Calculated properties

PET-OMat-S (machine-learned potential) gives Rh₄NiCu (P3m1) (ε_[0001] = -1.6%, uniaxial) an E_strain of 2.896 meV/atom and a longitudinal stress in uniaxial tension (+) or compression (−) of -4.346 GPa.
HSE gives MnZnF4 (P1) (remark: not the ground state) a largest single-site spin moment (m_max) of 4.455 μB and an energy per atom referenced to the Pnc2 atomic arrangement of 0.091 meV/atom.
r²SCAN gives Hf₂ZrTiO₈ (P-42m) (under biaxial strain of +1% in the (001) plane, other dimensions fixed) (remark: doubtful) a directional harmonic mean hole mass ⟨1/m_h*⟩⁻¹ of 2.702 m₀.
rSCAN predicts that BrI (Cmcm) (under biaxial strain of -3% in the (001) plane, other dimensions fixed) (remark: doubtful) has a directional harmonic mean hole mass ⟨1/m_h*⟩⁻¹ of 1.389 m₀.
r²SCAN gives CaO (Pm-3m) a CBM effective mass of 0.62 m₀. In the lab, CaO (phase not stated) shows an electron mass of 0.68 m_e (700 to 800 K, polaron, Hall mobility).
sX-LDA gives Sr₂SH₂ (P-3m1) (+2.25% shear deformation between [1-100] and [0001]) a calculated minimum vertical band gap of 3.480 eV and a median optical transition energy of 7.221 eV.
r²SCAN predicts that Ge₆S₃Se₂Te (Cm) (under biaxial strain of +2.4% in the (001) plane, other dimensions fixed) has a calculated band-gap energy of 0.38 eV.
r2SCANh predicts that CsAuS (Cmcm) has a calculated band-gap energy of 2.78 eV.
r²SCAN gives Hf5Cr (Cmmm) a cell volume per atom of 20.3 Å³ per atom.
r²SCAN gives Ti₂WMoCo₈ (P3m1) (+1.8% shear deformation between [0001] and [1-100]) (remark: doubtful) an average distance from each atom to its closest neighbor of 2.441 Å, a shortest Co–neighbor distance in the first coordination shell of 2.312 Å and a largest Co–ligand distance in the first coordination shell of 2.403 Å.
RPA@r2SCAN predicts that CuCN₂ (P6₃/mmc) has a ΔH_f of 0.48 eV/atom.
MACE-MPA-0+D3(BJ) (machine-learned potential) gives La₃Y₂ScO₉ (P3m1) a cell volume per atom of 14.4 Å³ per atom.
r²SCAN predicts that MnCo3Ga2 (P-3m1) (remark: doubtful) has a spin polarization near E_F of 18.90 %.
r²SCAN predicts that EuMg2Ge2 (I4/mmm) has a ΔH_f of -0.56 eV/atom.
HSEsol predicts that Ca₅B₃O₉F (Cm) (+4.5% shear deformation between [100] and [010]) has a strong-absorption edge at α = 10 × 10⁴ cm⁻¹ of 7.724 eV, a power reflection coefficient at 589 nm of 6.004 %, a 589 nm refractive index of 1.649, an optical extinction coefficient at a wavelength of 589 nm of 0.000, a 193 nm refractive index of 1.881 and an optical extinction coefficient at a wavelength of 193 nm of 0.002.
r²SCAN predicts that Fe₂NiAlC (P4/mmm) (remark: doubtful; without LO-TO splitting) has an ω_max(Γ) of 679 cm-1.
GGA-PBEsol gives Cs2IrBr5 (P4/mmm) a N(E) within ~0.2 eV of E_F of 0.943 states/eV per atom.
MACE-MPA-0 (machine-learned potential) gives Ba2CoZnO2S2 (P3m1) (+1.2% biaxial strain in the (0001) plane) an E_strain of 1.937 meV/atom and a half-trace of the in-plane stress tensor (compression negative) of 1.156 GPa.
HSE predicts that Ge₃SiC₂ (Cm) (pressure: 7.5 GPa) has a N(E) within ~0.2 eV of E_F of 0.033 states/eV per atom.
r²SCAN gives Hf₂OBr₅ (I4/mmm) a N(E) within ~0.2 eV of E_F of 0.339 states/eV per atom.
PET-OMAD-S (machine-learned potential) predicts that Ba₂BiI (R-3m) has an elastic modulus C44 of 13.74 GPa, an isotropic Poisson ratio (VRH) of 0.261, an isotropic aggregate V_P of 2.450 km s⁻¹, a v_t (polycrystal) of 1.395 km s⁻¹ and a Debye temperature derived from elastic moduli of 129.7 K.
GGA-PBEsol predicts that Sc₂Rh₄Zn₂B (I4/mmm) has a min. optical phonon freq. at Γ (imag. as negative) of 99.62 cm-1.
r²SCAN gives In₇NAs₃Sb₃ (R3m) a N(E) within ~0.4 eV of E_F of 0.097 states/eV per atom.
PBEsol+D3(BJ) predicts that C₁₂H₈N₂O₄ (P-1) (remark: doubtful) has a directional harmonic mean hole mass ⟨1/m_h*⟩⁻¹ of 4.846 m₀.
revTPSS predicts that pyrochlore Bi2Sn2O7 (Fd-3m) has a median optical transition energy of 6.041 eV.
PET-OMAD-S (machine-learned potential) gives Ca₅In₄Al (P4/mmm) a cell volume per atom of 26.8 Å³ per atom.
PBEsol+SOC predicts that Pb₂CoTeO₆ (R-3) (remark: doubtful: the run may have ended in a false, metastable or unconverged electronic or spin state) has a largest single-site spin moment (m_max) of 2.543 μB and a maximum magnitude of the site-projected orbital moment of 0.366 μB. In the lab, Pb2CoTeO6 (monoclinic ordered double perovskite, P21/c) shows an ordered moment of 2.43 μB (for Co, 5 K, neutron powder diffraction).
PBEsol+D3(BJ) gives RbMgAs (P4/nmm) an incompressibility of 33 GPa.
DFT-LDA predicts that C₂Br₃N (P2₁/c) (pressure: 1.5 GPa) has a CBM effective mass of 1.75 m₀.
rev-vdW-DF2 gives Sn₃SiS₄Se₄ (P2/m) (biaxially strained by -0.75% in the (100) plane) a CBM effective mass of 0.34 m₀.
HSE predicts that SnSeO₅ (C2/c) (pressure: 1.5 GPa) has a calculated band-gap energy of 3.74 eV.
WC predicts that MgCoIrSn (F-43m) (biaxially strained by +3% in the (110) plane) has a net magnetic moment μ of 0.08 μ_B/atom.